crystal  symmetry  case  theory  result  experiment
BST 50/50  P4/mmm, no. 123  -0.75% [001] uniaxial strain  rigid-ion Morse (force field)  energy relative to the unstrained cell 0.341 meV/atom; uniaxial stress, positive in tension -1.160 GPa  -
GaAl<sub>3</sub>N<sub>4</sub>  Pmc2<sub>1</sub>, no. 26  Pmc21 ordering, 33% unlike pairs  HSE06@PBE  calculated band gap 4.6 eV  Al0.75Ga0.25N (alloy, wurtzite, P63mc): band gap = 5.25 eV (film, 300 K, deep-UV photoluminescence)
Hg<sub>2</sub>MgSTe<sub>2</sub>  Imm2, no. 44  +1% [100] uniaxial strain  MACE-MPA-0 (machine-learned potential)  lowest optical phonon at the zone centre (negative if imaginary) 18.02 cm⁻¹  -
PtIn<sub>4</sub>  Im-3m, no. 229  -  LDA  bulk modulus 78 GPa  -
Ti<sub>7</sub>IrSi<sub>8</sub>  Pm, no. 6  (001)-plane biaxial strain: -1%  MACE-MPA-0 (machine-learned potential)  energy relative to the unstrained cell 1.951 meV/atom; mean in-plane stress, positive in tension -2.146 GPa  -
Al<sub>4</sub>PAs<sub>2</sub>Sb  Pmm2, no. 25  -  GFN1-xTB (tight binding)  volume 22 Å³/atom  -
yttrium(III) chloride  P6<sub>3</sub>/m, no. 176  -1.6% [0001] uniaxial strain  r2SCAN  calculated smallest direct gap 4.404 eV  -
Si<sub>5</sub>C<sub>4</sub>Ge  Imm2, no. 44  -2% [010] uniaxial strain  r2SCAN  volume 12 Å³/atom  -